## YIn2Pb in P4/mmm, (111) surface
r²SCAN results
E_surf: 0.6 J m-2

## Ti7AlN8 in Fm-3m
r²SCAN results
ΔH_f: -1.8 eV per atom

## (100)-oriented Sb2TeS2 surface in Pnma
RPBE results
RPBE ΔE_ads(*H): 1.17 eV

## (101)-oriented InMg2AgTe4 surface in I-42m
r2SCAN+rVV10 results
E_surf: 0.5 J m-2

## Ni3Mo2O11Te in C2/m
r2SCAN+U results
maximum atomic magnetic moment μ_max: 1.70 μB
net magnetization: 0.00 T
ferromagnetic stabilization energy relative to the lowest competing magnetic order: -2 meV per magnetic atom

## Cu2MoO4 in P-1
r²SCAN results
ion-clamped dielectric constant (r²SCAN): 8.27

## BiTeO4 in Cc
r2SCAN+rVV10 results
shear modulus G: 43 GPa
Young's modulus E: 112 GPa

## Y4C5 in Pbam
r²SCAN results
surface energy of the most stable facet and termination: 0.88 J m-2
WF of the most easily formed facet in its most stable termination: 3.23 eV

## TcOs in P-6m2, no spin
r²SCAN results
ρ_calc: 16.99 g/cc
atomisation energy per atom: 7.28 eV per atom
DOS(E_F): 0.696 per eV per atom

## Ti6AuSb in Pm-3
r²SCAN results
calculated bandgap energy: 0.0 eV

## MnCoCa3O6 in R-3c
r²SCAN results
average volume per atom: 11 Å3/atom
experimental value: volume 11.58 Å³/atom (diffraction)

## Sr2HfS4 in Pbam
r²SCAN results
shear modulus G: 31 GPa
Young's modulus E: 80 GPa

## (10-1)-oriented BiFe7P8O32 surface in P1
r2SCAN+U results
remark: perhaps lowered by a distortion
E_surf: 0.6 J m-2

## FeCo2Si in Fm-3m
r²SCAN results
charge-current spin polarization P_j (majority spin positive): 98 %
lowest plasma frequency ω_p along any direction: 6.30 eV
largest principal plasma frequency: 6.30 eV
resistivity × mean free path (ρλ): 13.0 10⁻¹⁶ Ω m²
resistivity–mean free path product along the most favorable axis: 13.0 10⁻¹⁶ Ω m²
resistivity–mean free path product along the least favorable axis: 13.0 10⁻¹⁶ Ω m²

## (10-10)-oriented Os2B3 surface in P6_3/mmc
the study of adsorption in HSE06 (starting from r2SCAN's structures) results
HSE06 adsorption energy of H: -0.825 eV
CO adsorption energy (HSE06): -2.52 eV
HSE06 adsorption energy of H relative to that of CO: 1.69 eV

## In2Zn2S5 in R3m
HSE results
calculated bandgap energy: 0.9 eV
experimental value: band gap 2.65 eV (IIIa, 77 K, direct, E perpendicular to c, reflection)

## LaCu11Al in C2/m
r2SCAN, from the Fermi surface results
average unscreened plasma frequency: 4.27 eV

## AlMo2Nb2C3 in P6_3/mmc
DFT-LDA results
ΔH_f: -0.4 eV per atom

## GaZnAgSe3 in C222
r2SCAN+rVV10 results
calculated bandgap energy: 0.7 eV

## Mg2CdS3 in Cmc21, neutral S vacancy
r²SCAN results
change in total supercell magnetisation on introducing a vacancy: 0.00 μB

## Rh5Si3 in Pbam
GGA-PBEsol results
net spin moment: 0.0 μB per atom

## Al9Rh4Sc11 in Cmmm
r²SCAN results
net spin moment: 0.0 μB per atom

## (110)-oriented Pt2Pd2Ca2P3 surface in I-4m2
r²SCAN results
E_surf: 1.2 J m-2

## La2Cu2Sn in P4/mbm
r²SCAN results
ΔH_f: -0.5 eV per atom